Ti2PdAl3 (R-3m), on the lattice of Zr2PdAl3 by HSE06 (remark: without LO-TO splitting) → highest-frequency Γ mode without LO–TO splitting 448 cm^-1
TaMoC2 (R3m) by BEEF-vdW → density of states N(E) averaged over approximately E_F ± 0.2 eV 0.394 states/eV per atom, mean magnitude of the group velocity on the Fermi surface 4.882 10⁵ m/s
Ba₂SrTl₃S₃Cl₃ (Cm, #8) by r²SCAN+rVV10 → formation energy from the elements -1.86 eV/atom
Mg₃AlGaSe₆ (R3m, #160), -1.5% uniaxial deformation along [11̄00] by HSE06+D3(BJ) → computed E_g (direct) 0.542 eV
CaFeS₂O₈ (C2/m, #12) by PBEsol → formation energy from the elements -1.78 eV/atom
NaCaSb (F-43m), on the lattice of NaCaAs by r²SCAN → computed E_g 1.86 eV
Zr₃SeS₅ (R3, #146), biaxial ε_∥ = +1%, (0001) plane by r²SCAN+D3(BJ) → lowest q = 0 optical phonon frequency ν_opt (minus sign if imaginary) 64.89 cm^-1
RbNa2CuO2 (I4/mmm) by PET-MAD-S 1.6+D3(BJ) (machine-learned potential) → C11 78.31 GPa, C12 23.42 GPa, C13 37.79 GPa, C33 41.48 GPa, C44 -5.31 GPa
Mg₂HgO₃ (C2/m, #12) by HSE06 → computed E_g 2.91 eV
ScAg₂Ga₂ (I4/mmm, #139) by PBEsol (remark: without LO-TO splitting) → highest-frequency Γ mode without LO–TO splitting 275 cm^-1
Ba3As2P (P-62m) by PBEsol → θ_D^el 196.8 K
V₃Te₄ (P6₃/m, #176) by vdW-DF3-opt2 → atomic volume 22.9 A^3/atom; vs observed: V3Te4 (C2/m): volume 22.29 Å³/atom (diffraction)
CaLaAgCu (F4̄3m, #216) by r²SCAN+D3(BJ) → density of states N(E) averaged over approximately E_F ± 0.2 eV 0.724 states/eV per atom, mean magnitude of the group velocity on the Fermi surface 4.467 10⁵ m/s
WMoRh₂ (Pmm2, #25) by MACE-MPA-0 (machine-learned potential) → lowest q = 0 optical phonon frequency ν_opt (minus sign if imaginary) 91.13 cm^-1
Mg₂Y₆Ga₃Si (I4mm, #107), biaxial ε_∥ = -1.6%, (001) plane by SCAN → density of states N(E) averaged over approximately E_F ± 0.4 eV 0.613 states/eV per atom
SbF₃ (Ama2, #40) by BEEF-vdW (remark: without LO-TO splitting) → highest-frequency Γ mode without LO–TO splitting 546 cm^-1
CuPbSb (P213) by r²SCAN → density of states N(E) averaged over approximately E_F ± 0.4 eV 0.515 states/eV per atom, max. Γ phonon freq. (computed cell) 179.3 cm^-1
Cu₂SnGeTe₄ (Fmm2, #42), at the lattice parameters of Na₂SnGeTe₄ by r²SCAN → density of states N(E) averaged over approximately E_F ± 0.2 eV 0.219 states/eV per atom
Tl₂ZrCl₄IBr (Cm, #8) by PBEsol (remark: doubtful) → hole conductivity effective mass (directional harmonic mean) 1.115 m_0
Ge₂Sn₄Se₅Te (P3m1, #156), biaxial ε_∥ = -1.5%, (112̄0) plane by SevenNet-l3i5 (machine-learned potential) → lowest q = 0 optical phonon frequency ν_opt (minus sign if imaginary) 23.99 cm^-1
SrMg₂TeO₆ (R3̄, #148), under 7.5 GPa by r²SCAN → lowest q = 0 optical phonon frequency ν_opt (minus sign if imaginary) 102.4 cm^-1, orientationally averaged electronic relative permittivity ε_r,∞ 3.170, orientationally averaged refractive index in the long-wavelength limit 1.780, birefringence n_∥ − n_⊥ relative to the optic axis 0.040
GdSiO (C2/m, #12), +1% uniaxial deformation along [112̄0] by r²SCAN → max. Γ phonon freq. (computed cell) 496.1 cm^-1, max. atomic spin moment m_s 6.906 μ_B, strain energy E_s 0.922 meV atom⁻¹, uniaxial stress σ (positive in tension) 1.658 GPa
GaB₂P₃ (P3m1, #156) by HLE16 → effective mass of electrons 0.38 m_0
PdPtAgGa (I4/mmm, #139), biaxial ε_∥ = -2%, (001) plane by r²SCAN → computed E_g 0.00 eV